Calculated properties

Within PBEsol, FeCo2Al [P4/mmm] is found to have a density of states within about 0.2 eV of the Fermi energy of 0.417 states/eV per atom, a mean Fermi velocity ⟨vF⟩ of 3.868 10⁵ m/s, a spin polarization ratio near the Fermi energy of 13.73 %, a largest local spin magnetic moment μ_spin of 2.679 Bohr magnetons, a magnetocrystalline anisotropy energy E_MCA (positive favors an easy axis) of -0.050 meV/atom and a MAE density (easy axis if positive) of -0.719 MJ/m³. Experimentally, CoFe0.5Al0.5 (Pm-3m) has an ordered moment of 2.68 μB (film, 10 nm, for Fe, 300 K, XMCD sum rules).
Within PET-OMat-S (machine-learned potential), Nb3Mn [#129] (remark: not the ground state) is found to have a bulk elastic modulus of 168 GPa.